Calculated properties

MgCu2SiTe2S2 (Pmn21)
functional: MACE-MPA-0 (machine-learned potential)
isotropic aggregate V_S: 2.099 km s⁻¹
Debye temperature from elastic constants: 244.7 K

KNa₂CrO₄(100) surface (I4̄2m), film thickness 14.4 Å
functional: DFT (PBEsol)
surface energy per unit area: 0.47 J/m²

ordered Zr₀.₄Ti₀.₆C (Immm), scandium substituting for titanium (Sc_Ti) (site 2 of 2), substituted fraction x = 1/15
functional: DFT (r2SCAN)
lattice parameter a: 3.182 Å
b: 4.525 Å
cell length c: 15.91 Å
average distance from the dopant site to its 6 nearest neighbors: 2.270 Å
volumetric strain based on volume per atom: 0.813 %

HfTiZnGa (I4̄m2), neutral vacant hafnium site (Va_Hf), 32-site supercell, all Δμ = 0 relative to the elemental phases
functional: DFT (PBEsol)
E_f: 1.79 eV

Au3SbBi2 (Cmcm), (100) surface, 6.8 Å film
functional: DFT (r2SCAN)
calculated E_g: 0.00 eV

MgY3N (Pm-3m), neutral Y vacancy, 40-atom cell
functional: DFT (r2SCAN)
mean outward displacement of first-shell atoms from the defect site: 0.149 Å
maximum host-atom displacement Δr_max: 0.149 Å

Ru₃Ir(101̄0) surface (P6₃/mmc), film thickness 9.3 Å
functional: r2SCAN+rVV10
remark: doubtful
DOS within ~0.2 eV of E_F: 1.290 states/eV per atom

Ir₄Co(110) surface (I4/m), film thickness 4.2 Å
functional: DFT (LDA)
DOS within ~0.2 eV of E_F: 1.863 states/eV per atom
spin polarization P close to the Fermi level: -11.45 %
largest local spin magnetic moment μ_spin: 0.915 Bohr magnetons

Ag₂V₃S₆Te (P6̄2m), copper substituting for silver (Cu_Ag), substituted fraction x = 1/6
functional: hybrid DFT (HSE06)
substitution energy E_sub: 0.23 eV

TaWNi12Ga2 (I4/mmm)
functional: DFT (LDA)
remark: doubtful: it includes the strain energy of another functional's geometry
mixing energy relative to WNi₆Ga and TaNi₆Ga in the P4/mmm structure: -3.575 meV per atom

Ta₅Mo (P3̄m1), tungsten substituting for molybdenum (W_Mo), substituted fraction x = 1/6
functional: hybrid DFT (HSE06)
substitution energy E_sub: 0.18 eV

HfAuN(101̄1) surface (R3̄m), film thickness 12.1 Å
functional: DFT (r2SCAN)
remark: doubtful: the cells may differ in a second way, such as a distortion that only some of them made, so their differences needn't come from the stated change
surface energy per unit area: 1.33 J/m²

NbW₆ (C2/m)
functional: DFT (r2SCAN)
DOS within ~0.4 eV of E_F: 0.373 states/eV per atom

Li₅CuO₄(100) surface (C2/m), film thickness 6.7 Å
functional: hybrid DFT (HSE06)
EA: 4.15 eV

cubic rubidium hexafluorotitanate
functional: DFT (PBEsol)
lattice parameter a: 8.594 Å

TiCo₄Ni₄ (I4/mmm)
functional: SOGGA
remark: doubtful: it includes the strain energy of another functional's geometry
mixing energy relative to TiNi₈ and TiCo₈ in the I4/mmm structure: 18.74 meV per atom

TiNbGe(100) surface (I4/mmm), film thickness 11.2 Å
functional: hybrid DFT (HSE06)
DOS within ~0.2 eV of E_F: 0.646 states/eV per atom

Zr₂S₃ (P3̄1c)
functional: WC
DOS within ~0.4 eV of E_F: 0.461 states/eV per atom

CuCo₂Te₄ (I4₁/amd), antimony substituting for tellurium (Sb_Te), substituted fraction x = 1/16
functional: DFT (PBEsol)
DOS within ~0.4 eV of E_F: 0.419 states/eV per atom

MoPt₃ (P6₃/mmc)
functional: revTPSS
remark: doubtful: it includes the strain energy of another functional's geometry
heat of formation: -0.24 eV atom⁻¹

TiMo2Al2 (P4/mbm), (100) surface, 6.7 Å film
functional: r2SCAN+SOC
DOS within ~0.2 eV of E_F: 0.756 states/eV per atom

AgMnSnSe₄ (Imma), neutral vacant selenium site (Va_Se) (next to 1 Ag, 1 Mn and 2 Sn), cell size N_atoms = 28
functional: DFT (PBEsol)
DOS within ~0.4 eV of E_F: 0.412 states/eV per atom
spin polarization P close to the Fermi level: 2.83 %
total magnetic moment per cell: 11.63 Bohr magnetons
largest local spin magnetic moment μ_spin: 3.580 Bohr magnetons

YRhZn₄ (F4̄3m)
functional: hybrid DFT (HSE06)
calculated maximum gap around the Fermi energy: 0.484 eV
calculated energy gap between occupied and unoccupied states: 0.484 eV

Ti₇WCu₈ (Amm2), neutral vacant titanium site (Va_Ti) (site 5 of 5), cell size N_atoms = 32
functional: DFT (LDA)
DOS within ~0.4 eV of E_F: 0.660 states/eV per atom

ordered InP₀.₆₂₅As₀.₃₇₅ (P3m1), neutral vacant indium site (Va_In) (site 6 of 8), 48-site supercell, all Δμ = 0 relative to the elemental phases
functional: DFT (r2SCAN)
E_f: 4.46 eV

Nb₅Al₃, thin (101)-oriented layer, thickness ≈ 11 Å, Zr substituted for the outermost Nb
functional: hybrid DFT (HSE06)
vacuum work function: 3.80 eV

TaNbCN (P3m1), fluorine substituting for nitrogen (F_N), x_F = 11.1%
functional: DFT (PBEsol)
DOS within ~0.4 eV of E_F: 0.446 states/eV per atom

Nb5Cr (Cmmm), neutral Cr-on-Nb antisite (site 3 of 3), 24-atom cell, Cr-rich
functional: DFT (PBEsol)
E_f: 0.40 eV

Al5Si (P31m), Ga substituting for Si, 1 in 12
functional: DFT (PBEsol)
DOS within ~0.4 eV of E_F: 0.442 states/eV per atom

ordered Sc₀.₂₅Ga₀.₂₅Al₀.₂₅In₀.₂₅N (Pm)
functional: evGW@r2SCAN
calculated E_g: 3.34 eV

Pd2B (Pnnm)
functional: PET-OMat-S (machine-learned potential)
V/N: 12.9 A^3/atom
measured: volume = 12.47 Å³/atom (diffraction)

Ti₆RuFe(100) surface (I4/mmm), film thickness 8.5 Å
functional: DFT (PBEsol)
surface energy per unit area: 2.06 J/m²